First-principles data

compound & space group & system & method & result & experiment \\
\hline
Ni$_{4}$Zn$_{6}$Si$_{2}$H & Fd$\bar{3}$m & - & DFT (r2SCAN) & magnetization M 0.0 μB per atom & - \\
UReB4 & P-6m2 & - & DFT (r2SCAN) & bulk modulus K 230 GPa & - \\
Li$_{2}$Ga$_{2}$TiGeO$_{8}$ & P222$_{1}$ & - & hybrid DFT (HSE06) & computed direct gap E$_{g}$^dir 4.83 eV; computed band gap with SOC 4.79 eV & - \\
sodium bismuthate (NaBiO$_{3}$) & Fddd & spin polarization neglected & r2SCAN+rVV10 & formation enthalpy -1.3 eV per atom & - \\
TbSnGe (terbium tin germanide) & Cmcm & - & DFT (r2SCAN) & formation enthalpy -0.7 eV per atom & - \\
Ta4Ag3Al4C2 & R3m & - & DFT (r2SCAN) & G 80 GPa; Young's modulus E 205 GPa & - \\
Pd$_{2}$PtB (palladium platinum boride) & Pnma & - & DFT (r2SCAN) & G 36 GPa; Young's modulus E 102 GPa & - \\
Y-Co-Al compound Y$_{9}$Co$_{8}$Al$_{7}$ & Pm & (101)-oriented surface & DFT (r2SCAN) & surface formation energy 1.3 J m-2 & - \\
PbBiGaHf$_{2}$Ti$_{3}$O$_{16}$ & P$\bar{1}$ & - & G0W0@r2SCAN & computed E$_{g}$^G₀W₀ 3.21 eV & - \\
Al16P8I13Br11 & P1 & - & DFT (r2SCAN) & V/N 31 Å3/atom & - \\
Rh-Pd-Zn-In compound RhPd$_{3}$ZnIn$_{3}$ & R$\bar{3}$m & (11$\bar{2}$0)-oriented surface & DFT (r2SCAN) & surface formation energy 1.0 J m-2 & - \\
Ba$_{7}$Ca$_{8}$Zn(O$_{2}$)$_{16}$ & P1 & - & PBE0 & computed bandgap energy 5.7 eV & - \\
Sr-åkermanite (strontium magnesium disilicate) & - & - & a hybrid's calculation of manganese's light (HSE06 ΔSCF on r2SCAN+U's structure, scaled to measurement) & E$_{em}$(Mn²⁺) 2.32 eV & - \\
Na$_{2}$Mo$_{3}$Se$_{4}$ (sodium molybdenum selenide) & P$\bar{1}$ & - & DFT (r2SCAN) & formation enthalpy -0.9 eV per atom & - \\
Ni-Ir-Sn compound NiIrSn & P6$_{3}$/mmc & - & DFT (r2SCAN) & magnetization M 0.0 μB per atom & - \\
sodalite-type zinc selenide & - & - & r2SCAN+rVV10 & bulk modulus K 52 GPa & ZnSe (F-43m): bulk modulus = 64.57 GPa \\
Mg-Pd-Al compound MgPd$_{2}$Al & Fm$\bar{3}$m & - & DFT (r2SCAN) & G 46 GPa; Young's modulus E 125 GPa & - \\
CdSiN$_{2}$ & Pna2$_{1}$ & - & r2SCAN+rVV10 & computed bandgap energy 2.0 eV & - \\
NaCd$_{26}$Se$_{26}$I & F$\bar{4}$3m & - & HSEsol & crystallographic density D$_{x}$ 5.56 g/cm3 & - \\
Cs6Pb5InBr18 & P-1 & (014) surface & r2SCAN+rVV10 & surface formation energy 0.2 J m-2 & - \\
NiSnGe2As4 & I-42m & (103) surface, no spin & r2SCAN+rVV10 & surface formation energy 0.8 J m-2 & - \\
W$_{2}$MoAu$_{2}$Si$_{5}$ (tungsten molybdenum gold silicide) & Pmmn & - & DFT (r2SCAN) & magnetization M 0.0 μB per atom & - \\
La$_{2}$YThN$_{4}$ (lanthanum yttrium thorium nitride) & Imma & - & DFT (r2SCAN) & V/N 17 Å3/atom & - \\
LaCuOSe & P4/nmm & - & DFT (r2SCAN) & G 33 GPa; Young's modulus E 89 GPa & - \\